Computed values

Ge1 In2 S1 Te2 (P3m1); SOGGA11 (remark: doubtful: it relaxed to a cell whose proportions differ from the given one's by over 8%); E<sub>f</sub>: -0.3 eV per atom
Ga5Sb3Se3 (Pmm2); DFT-HSE06; calculated minimum direct energy gap: 0.794 eV
Ge4 Si7 Sn1 (P3m1); PET-OMat-S (machine-learned potential); volume: 23 Å³/atom
Ca3SnGe2Te6 (P1); AM05 (remark: doubtful); CBM effective mass: 0.19 m0
Be1 Cd3 S1 Te3 (R3m); DFT-PBEsol; E<sub>f</sub>: -0.4 eV per atom
As1 Cs1 K1 Na1 (P-3m1); DFT-PBEsol; Voigt–Reuss–Hill shear modulus: 8.24 GPa; modulus of elasticity (Hill average): 20.28 GPa; C11: 30.69 GPa; C12: 10.42 GPa; C13: 8.50 GPa
WCrSi2C4 (P3m1); HISS; calculated E<sub>g</sub>: 0.0 eV
Pt2 S1 Se2 Te1 (P3m1); BEEF-vdW; C33: 10.54 GPa; C44: 6.01 GPa; Poisson's ratio (Voigt–Reuss–Hill average): 0.234
As1 C2 In3 Zr6 (Cm); optB86b-vdW; calculated E<sub>g</sub>: 0.0 eV
diamond-cubic Ge (Fd-3m), at 1 GPa; DFT-PBEsol; volume: 23 Å³/atom [observed: Ge (Fd-3m) at ambient pressure: volume = 22.64 Å³/atom (298 K, diffraction)]
CsPb2F5 (I4/mmm); DFT-r2SCAN; lowest Γ-point phonon frequency excluding acoustic modes (imaginary reported as negative): 52.05 cm⁻¹; one-third of the trace of the high-frequency dielectric tensor: 3.120; direction-averaged n(0): 1.766; optical anisotropy Δn (n<sub>e</sub> − n<sub>o</sub>): -0.090
HfIrPtNi (Pmmm); DFT-r2SCAN; spin polarization near the Fermi level: -56.60 %; largest atomic spin magnetic moment: 0.527 μB
Bi1 P1 Sc2 (P6<sub>3</sub>/mmc), at 1.5 GPa; vdW-DF3-opt1; N(E) within ~0.2 eV of E<sub>F</sub>: 0.620 states/eV per atom
Cl4 Hg1 Pb1 Tl2 (C2/m); optB88-vdW (remark: doubtful: it includes the strain energy of another functional's geometry); E<sub>f</sub>: -1.1 eV per atom
Sr2IrCuC (P4/mmm); r²SCAN+SOC; N(E) within ~0.2 eV of E<sub>F</sub>: 0.336 states/eV per atom
Al2 As5 Ga2 In1 (Imm2); PET-MAD-S 1.6 (machine-learned potential); Voigt–Reuss–Hill shear modulus: 36.81 GPa; modulus of elasticity (Hill average): 92.65 GPa; ω<sub>max</sub>(Γ) of the simulation cell: 354.2 cm⁻¹; Poisson's ratio (Voigt–Reuss–Hill average): 0.259; H<sub>V</sub> (empirical estimate): 5.558 GPa; aggregate compressional wave velocity V<sub>P</sub>: 4.879 km s⁻¹